{"compound": "Cs2Mn3N2Se", "space_group": "P6/mmm", "method": "DFT-PBE", "remark": "not the ground state", "magnetization M [μB/atom]": 1.7}
{"compound": "V3MoO6", "space_group": "R3", "system": "+2.4% biaxial strain in the (0001) plane", "method": "DFT-r2SCAN", "remark": "doubtful: the cells may be in different spin or electronic states, so their differences needn't come from the stated change", "magnetization M [μB/atom]": 0.6}
{"compound": "FeO", "space_group": "Fm-3m", "system": "+1% biaxial strain in the (001) plane, other dimensions held", "method": "DFT-PBEsol", "magnetization M [μB/atom]": 2.0}
{"compound": "Cu2CoNi", "space_group": "I-4m2", "method": "DFT-PBEsol", "magnetization M [μB/atom]": 0.5}
{"compound": "ScFeO3", "space_group": "R3c", "method": "DFT-PBEsol", "remark": "doubtful", "magnetization M [μB/atom]": 0.2}
{"compound": "CaCoBO4", "space_group": "Ccc2", "method": "DFT-r2SCAN", "magnetization M [μB/atom]": 0.0}
{"compound": "Cu2Cr2PAs", "space_group": "P4mm", "method": "DFT-r2SCAN", "magnetization M [μB/atom]": 0.0}
{"compound": "Co2NiAgAl4", "space_group": "Pmmm", "system": "-1.5% uniaxial strain along [100], other dimensions held", "method": "DFT-PBE", "magnetization M [μB/atom]": 0.1}
{"compound": "TiNbO4", "space_group": "P-4m2", "system": "at 3 GPa", "method": "DFT-r2SCAN", "magnetization M [μB/atom]": 0.2}
{"compound": "ScFeGe", "space_group": "P-62m", "system": "+0.5% biaxial strain in the (10-10) plane", "method": "DFT (LDA)", "magnetization M [μB/atom]": 0.5}
{"compound": "Ni2Ge", "space_group": "P6_3/mmc", "system": "on the lattice of Pd2Ge", "method": "DFT-PBEsol", "magnetization M [μB/atom]": 0.0}
{"compound": "CsVMo2O8", "space_group": "P-3m1", "system": "at 8 GPa", "method": "DFT-r2SCAN", "magnetization M [μB/atom]": 0.2}
{"compound": "NiPt", "space_group": "R-3m", "system": "spins alternating (11-20) planes", "method": "DFT-PBE", "magnetization M [μB/atom]": 0.0, "experimental value": "NiPt (disordered, Fm-3m): saturation moment per atom = 0.25 μB (disordered, vibrating sample magnetometer)"}
{"compound": "Cd4Cr6O13", "space_group": "I-43m", "method": "DFT-r2SCAN", "magnetization M [μB/atom]": 0.8}
{"compound": "Ba2Mn3As2O2", "space_group": "I-4m2", "system": "-2% uniaxial strain along [110]", "method": "DFT-PBE", "magnetization M [μB/atom]": 0.4}
{"compound": "Fe3AlB", "space_group": "Pm-3m", "method": "DFT (LDA)", "magnetization M [μB/atom]": 0.8}
{"compound": "Fe2Pt3CoNi2", "space_group": "Pmm2", "method": "DFT-PBEsol", "magnetization M [μB/atom]": 1.3}
{"compound": "WMnP2Br2", "space_group": "P-6m2", "method": "rev-vdW-DF2", "magnetization M [μB/atom]": 0.8}
{"compound": "Co4InBi", "space_group": "P-6m2", "system": "at 6 GPa", "method": "SCAN", "remark": "doubtful: the cells may be in different spin or electronic states, so their differences needn't come from the stated change", "magnetization M [μB/atom]": 0.7}
{"compound": "Bi2CrO5", "space_group": "Cmc21", "method": "PBE+U", "magnetization M [μB/atom]": 0.2}
{"compound": "CrNb2CN2", "space_group": "Immm", "method": "DFT-PBEsol", "magnetization M [μB/atom]": 0.3}
{"compound": "Zr2V3Pb4", "space_group": "P6_3/mcm", "method": "DFT-PBE", "magnetization M [μB/atom]": 0.0}
{"compound": "FeAg7As4", "space_group": "C2/c", "method": "DFT-PBE", "magnetization M [μB/atom]": 0.3}
{"compound": "FeNi2", "space_group": "Cmmm", "system": "-1.5% biaxial strain in the (100) plane", "method": "DFT-PBE", "magnetization M [μB/atom]": 1.3, "experimental value": "unstrained FeNi2 (alloy, Fm-3m): saturation moment per atom = 1.444 μB (2 K, SQUID)"}